Compound & Space group & System & Method & Remark & Calculated band gap [eV] & measured \\
\hline
barium calcium sulfide (BaCaS2) & P6_3/mmc & - & HISS & - & 3.4 & - \\
TiNbMoCo & F-43m & - & r2SCAN & - & 0.0 & - \\
1T-HfS2 & P-3m1 & +1% biaxial strain in the (0001) plane & B3PW91 & - & 2.4 & unstrained HfS2 (1T layered, P-3m1): band gap 2.0 eV \\
intermetallic YNiAuZn & R3m & - & vdW-DF-C09 & - & 0.0 & - \\
hafnium zirconium oxide (HfZr3O8) & C222 & - & PBEsol+U & - & 4.0 & - \\
Sc4Se3SCl4 & Fmm2 & -1% biaxial strain in the (001) plane & DD-RSH-CAM & - & 3.0 & - \\
Ga3InTe3S & P3m1 & (0001)-plane biaxial strain: -2% & HSE06+D3 & - & 1.5 & - \\
potassium lithium antimonide (K2LiSb) & R3m & - & revPBE0 & - & 1.9 & - \\
alpha-rubidium azide & - & - & LDA & - & 4.1 & - \\
Mn4Mg4Si3Ge & I4mm & +1.5% strain along [110], no Poisson relaxation & HISS & not the ground state & 0.0 & - \\
molybdenum trifluoride & C2/m & - & HSE06 & - & 1.4 & - \\
cesium silver selenide (CsAgSe) & P6_3/mmc & - & HSE06 & - & 1.2 & - \\
BaCdCu & P-6m2 & - & r2SCAN & - & 0.0 & - \\
intermetallic LiNi2Au9 & P-3m1 & cell parameters taken from LiPd2Au9 & HISS & - & 0.0 & - \\
strontium magnesium chromium oxide (Sr2MgCrO6) & I4/m & - & PBEsol & - & 0.4 & - \\
Ag2MgGeSe4 & I-4 & - & M06-SX & - & 1.8 & - \\
rhombohedral tungsten disulfide & - & (0001) in-plane biaxial strain of +2.4%, no out-of-plane cell relaxation & r2SCANh & - & 1.3 & unstrained WS2 (3R, R3m): optical gap 2.07 eV \\
Mg2Hg2SSe3 & P3m1 & - & mTASK & - & 1.1 & - \\
hafnium niobium carbide (HfNbC) & R3m & - & PBEsol & - & 0.0 & - \\
intermetallic BaSrAg & I4mm & - & HSE06 & - & 0.0 & - \\
spinel ZnGa2O4 & Fd-3m & - & DD-RSH-CAM & - & 5.8 & - \\
PdRb2F3Br & Amm2 & - & HSE06 & - & 3.1 & - \\
TiMnSb & P4/nmm & - & HISS+SOC & - & 0.0 & - \\
tantalum titanium carbide (Ta3TiC4) & Pmmm & - & r2SCAN+SOC & - & 0.0 & - \\